Experimentally, La2NiO4 (Fmmm) has a density of 7.02 g/cm³ (powder, 298 K, from literature cell parameters, X-ray density). We ran PBEsol on La2NiO4 (lanthanum nickel oxide) (Fmmm, no. 69) and found that its lattice parameter a is 5.408 Å, its unit-cell edge length b is 5.412 Å, its unit-cell parameter c is 12.41 Å, its density is 7.322 g/cm3, its mean nearest-neighbour (NN) spacing is 2.111 Å and its shortest Ni–neighbor distance in the first coordination shell is 1.913 Å.
We ran PBE on Ba2TiSnO6 (barium titanium tin oxide) (P4/mmm, no. 123) (remark: without LO-TO splitting) and found that its top zone-centre optical mode is 693 cm^-1.
When an isolated sheet of GeS (under an in-plane biaxial strain of +2.4%) is calculated with WC, the electron effective mass is 0.22 mₑ.
In experiments on SiO2 (P3221), the volume is 12.57 Å³/atom (diffraction). We ran non-SCC DFTB (tight binding) on SiO2 (Ima2) and found that its average volume per atom is 17 Å³ per atom.
We ran LDA on W4CoAg intermetallic (R-3m, no. 166) (at the lattice parameters of W4CoCu) and found that its electronic density of states near the Fermi level (within about 0.2 eV) is 1.232 states/eV per atom and its maximum site-projected spin moment is 0.000 Bohr magnetons.
When Ga3AlO6 (gallium aluminum oxide) (Cm, no. 8) (under uniaxial strain of -0.8% in the [010] direction) is calculated with PBEsol+D3, the directionally averaged hole effective mass (harmonic mean) is 3.323 mₑ.
When Cr2WVN4 (chromium tungsten vanadium nitride) (P3m1, no. 156) is calculated with PBE, the calculated energy gap is 0.0 eV.
When CrTiHfN3 (chromium titanium hafnium nitride) (P3m1, no. 156) is calculated with PBEsol, the electronic density of states near the Fermi level (within about 0.4 eV) is 0.325 states/eV per atom and the maximum site-projected spin moment is 1.891 Bohr magnetons.
When PdNi5Sn2 (Pmm2) is calculated with PBEsol, the calculated energy gap is 0.0 eV.
As measured, AgAsSe2 (rocksalt (B1), Fm-3m) has a band gap of 0.9 eV. We ran PBEsol on AgAsSe2 (P3m1, no. 156) and found that its calculated smallest valence-to-conduction band gap at the same k-point is 0.391 eV.
When YReRu2Si2 (yttrium rhenium ruthenium silicide) (Cmmm, no. 65) (under uniaxial strain of +2% in the [100] direction) is calculated with WC, the calculated energy gap is 0.0 eV.
When L12 Fe3Pt (Pm-3m) is calculated with MEAM (force field), the lowest zone-centre optic mode frequency (negative when imaginary) is 144.9 cm^-1.